Computed values

diffusion Monte Carlo on cohesion (with LDA's fixed nodes) gives periclase (MgO) a cohesive energy E_coh from diffusion quantum Monte Carlo of 5.10 eV atom⁻¹. When MgO (Fm-3m) is measured, the cohesive energy is 1013 kJ/mol (sum over several changes of state). r2SCAN+rVV10 predicts that NaGaSe2 [I4/mcm, tetragonal] has a net spin moment of 0.00 μB per atom. HSE06 gives AlPS4 [P-42c] a calculated direct band gap of 4.12 eV. r²SCAN gives the (221) surface plane of V6NiGa [Pm-3, cubic] a surface energy per unit area of 2.58 J/m2. r²SCAN gives SrAg2GeS4 [Ama2, orthorhombic] a formation energy per atom of -0.88 eV atom⁻¹. HSE06 gives A-type Sc2O3 a calculated electronic band gap of 5.16 eV. When Sc2O3 (Ia-3) is measured, the band gap is 5.7 eV. r²SCAN gives the (105) surface plane of Sr2Cu6P5 [I4/mmm, tetragonal] an E_vac − E_F of 4.12 eV. r²SCAN gives Ag3Hf2F14 [C2/m] a largest site-resolved magnetic moment of 0.62 μ_B, a J_s of 0.00 T and an energy change from FM to the most stable non-FM ordering of -96 meV per magnetic atom. AFQMC on cohesion (against r2SCAN) predicts that γ-CuI has a ΔE_coh (AFQMC − DFT) of 0.10 eV atom⁻¹. r2SCAN+rVV10 gives BaMg2N2 [P-3m1, trigonal] an incompressibility of 94 GPa. r²SCAN gives Ba2ZnO3 [C2/c, monoclinic] a theoretical density of 6.17 g/cm3, an E_compound − E_competing phases of -28 meV/atom and a cohesive energy of the solid of 4.80 eV atom⁻¹. r²SCAN predicts that ReCoBe [Imma, orthorhombic] has a shear modulus of 153 GPa and a modulus of elasticity in tension of 386 GPa. r2SCAN fit to orders gives NbMnP [Pnma, orthorhombic] (transition: Néel) a T_N^MF (total-energy mapping) of 1003 K, a Weiss temperature θ from a fit to spin-configuration energies of 171 K, a magnon band width W_mag (fit to spin configurations) of 281 meV and a magnon speed from a fit to the energies of magnetic configurations of 54.4 km s⁻¹. r²SCAN gives orthorhombic Cu2GeSe3 a theoretical density of 5.60 g/cm3, an E_compound − E_competing phases of 12 meV/atom, a cohesive energy of the solid of 3.50 eV atom⁻¹ and a density of states at the Fermi level of 0.12 per eV per atom. Measurements on it find a density of 5.57 g/cm³. r²SCAN predicts that alpha-Li3BO3 has a theoretical density of 2.20 g/cm3, an E_compound − E_competing phases of -76 meV/atom and a cohesive energy of the solid of 5.20 eV atom⁻¹. r2SCAN+DMFT at 600 K with a fixed double counting gives hexagonal Laves phase TiFe2 a magnetic-ion PDOS normalized to the total DOS at the poorer DMFT gap edge (0 when the gap is absent or determined by a wide band) of 0.00 %. r²SCAN predicts that YMoB4 [Pbam] (no spin) has a calculated electronic band gap of 0.32 eV. When YMoB4 (Pbam) is measured, the band gap is 0.28 eV (resistivity vs temperature). HSE06 gives Bi2Zr2O7 [Fd-3m] a calculated electronic band gap of 4.04 eV. Measurements on Bi2Zr2O7 (defect fluorite, Fm-3m) find a band gap of 2.27 eV (powder, UV-Vis-NIR diffuse reflectance). PBEsol+DMFT at 600 K predicts that Mn3(PO4)2 [P21/c] has a magnetic-ion share of the DOS at whichever edge of that gap has the smaller share of 0.00 %. r²SCAN gives AgAlSeS [Cc, monoclinic] an incompressibility of 63 GPa. HSE06+D3 gives ordered Cd0.8Zn0.2Se [R3m, rhombohedral] a formation energy per atom of -0.70 eV atom⁻¹. r²SCAN gives AgIn3As2S2 [P-4m2, tetragonal] a net spin moment of 0.00 μB per atom. HSE06 predicts that C54 RuAl2 has a calculated electronic band gap of 0.59 eV. As measured, it has a band gap of 0.3 eV (polycrystal, 95% dense, Arrhenius fit of resistivity above 500 K). r²SCAN predicts that ScRh3B2 [P6/mmm, hexagonal] (remark: the magnetic order is undecided) has a net spin moment of 0.00 μB per atom. r2SCAN+rVV10 predicts that Cu2ZnSiTe2Se2 [C2, monoclinic] has an incompressibility of 66 GPa. r²SCAN gives the (0001) surface of SrAlIO6 [P312] a surface energy per unit area of 1.09 J/m2. r²SCAN predicts that ZnGaAsS [R3m, rhombohedral] has a net spin moment of 0.00 μB per atom. r²SCAN gives TiCoBi [F-43m, cubic] a ΔE (PbFCl-type phase − this phase) of 142 meV/atom. r2SCAN+rVV10 gives the (001) surface of Ga2AlPSe3 [Cm] (remark: may be polar) a surface energy per unit area of 0.69 J/m2. r2SCAN+rVV10 gives Rb2LiNbS4 [Fddd] an incompressibility of 17 GPa. HSE06 gives LuNiO3 [P2_1/c, monoclinic] a net spin moment of 0.20 μB per atom. r²SCAN predicts that the (100) surface plane of Cs3CoF5 [I4/mcm, tetragonal] has a surface energy per unit area of 0.28 J/m2.